Compound; Symmetry; System; Method; Remark; Result; experimental value
Mg2GeSiN4; P21; -; GLLB-SC; -; mean electron effective mass 0.34 m_e; -
orthorhombic Hf2NbTa2C5; Imm2; -; r2SCAN meta-GGA; -; "density 12.45 g/cm³; mean distance to the nearest neighbour 2.246 Å; lattice constant a 3.205 Å; lattice constant b 4.532 Å; lattice constant c 16.02 Å; mean distance from the Hf site to its 6 nearest neighbours 2.285 Å"; -
tetragonal MnMoB2; I-4m2; -; DFT-LDA; -; computed band gap 0.0 eV; -
monoclinic ZnSiO3; C2/m; -; PBE+D3(BJ); -; hole mass (harmonic mean over directions) 1.473 m_e; -
Ga2AlP3; P3m1; +2.4% uniaxial strain along [1-100]; PET-OMat-S (machine-learned potential); -; "energy relative to the unstrained cell 4.582 meV/atom; uniaxial stress, positive in tension 2.951 GPa"; -
Ba2TiTaO6; P4/mmm; -0.75% biaxial strain in the (001) plane; MACE-MPA-0 (machine-learned potential); -; "energy relative to the unstrained cell 1.538 meV/atom; mean in-plane stress, positive in tension -2.412 GPa"; -
monoclinic Pd2Ni2GeSi3; Pm; -1% (001) biaxial strain; DFT (PBE); -; "longest distance from Ge to its first shell of neighbours 2.672 Å; strain normal to the (001) plane 1.099 %"; -
rhombohedral MgHgZn3Se5; R3m; -; LAK; doubtful: it includes the strain energy of another functional's geometry; formation energy -0.8 eV/atom; -
Pt10AuAlP2; Pmmm; +0.75% biaxial strain in the (001) plane; DFT (PBE); -; "longest distance from Au to its first shell of neighbours 2.900 Å; strain normal to the (001) plane -1.034 %"; -
monoclinic AlBP2; C2/m; -; SCAN; -; computed band gap 0.0 eV; -
triclinic MnNiV2O6; P-1; -; PBE+U; -; volume 10 Å³/atom; -
hexagonal W5Mo2N7; P-6m2; +2% strain along [0001], no Poisson relaxation; MS2; -; density of states within about 0.4 eV of the Fermi level 0.537 states/eV per atom; -
monoclinic Ni2PAsSe6; Cm; -; rev-vdW-DF2; -; "lattice constant a 6.231 Å; lattice constant b 10.78 Å; lattice constant c 6.468 Å; density 5.529 g/cm³; mean distance to the nearest neighbour 2.352 Å; β of the conventional cell 105.5 °"; -
Al2B2N3P; Cm; -; PET-MAD-S 1.6 (machine-learned potential); without LO-TO splitting; highest zone-center phonon frequency 959 cm-1; -
orthorhombic HfTaSi2; Immm; at the lattice parameters of TiTaSi2; DFT (PBEsol); -; "density of states within about 0.2 eV of the Fermi level 0.397 states/eV per atom; mean Fermi velocity 6.834 10⁵ m/s"; -
Ge8S3Se2Te3; C2/m; -; PBE0; -; computed band gap 0.9 eV; -
cubic ordered Zr0.25Ti0.75N; Pm-3m; -2% [001] uniaxial strain; GFN1-xTB (tight binding); -; "energy relative to the unstrained cell 3.963 meV/atom; uniaxial stress, positive in tension -7.334 GPa"; -
monoclinic ZnGa6SiN8; Pm; at the lattice parameters of ZnIn6SiN8; WC; -; computed smallest direct gap 0.254 eV; -
cubic ordered Ge2.5Si0.5N4; F-43m; +0.5% [001] uniaxial strain; DFT (PBE); -; "density 5.995 g/cm³; mean distance to the nearest neighbour 1.900 Å; shortest distance from Si to its first shell of neighbours 1.830 Å; longest distance from Si to its first shell of neighbours 1.830 Å; mean transverse strain -0.141 %"; -
rhombohedral BaHfN2; R3m; +2.4% (0001) biaxial strain; DFT (PBEsol); -; strain normal to the (0001) plane -1.284 %; -
orthorhombic CdGeAs2; Aem2; -; HSE06 hybrid DFT; -; computed band gap 0.0 eV; CdGeAs2 (I-42d): band gap 0.53 eV
orthorhombic CoCuGeSi; Pmc21; -1.2% [010] uniaxial strain; AM05; -; volume 13 Å³/atom; -
monoclinic Ti4CrMoN6; C2/m; -; r2SCAN meta-GGA; -; "density of states within about 0.4 eV of the Fermi level 0.356 states/eV per atom; spin polarisation near the Fermi level -9.21 %; largest spin moment on one atom 2.119 μB"; -
tetragonal SrBi2Ta2O9; I4/mmm; at p = 2 GPa; r2SCAN meta-GGA; -; "lattice constant a 3.901 Å; lattice constant c 24.45 Å; density 9.027 g/cm³; mean distance to the nearest neighbour 2.101 Å; shortest distance from Bi to its first shell of neighbours 2.299 Å; longest distance from Bi to its first shell of neighbours 2.299 Å"; "SrBi2Ta2O9 (Cmc21) at ambient pressure: density 8.801 g/cm³ (from XRD lattice parameters); SrBi2Ta2O9 (I4/mmm) at ambient pressure: a = 3.927, c = 25.142 Å (diffraction)"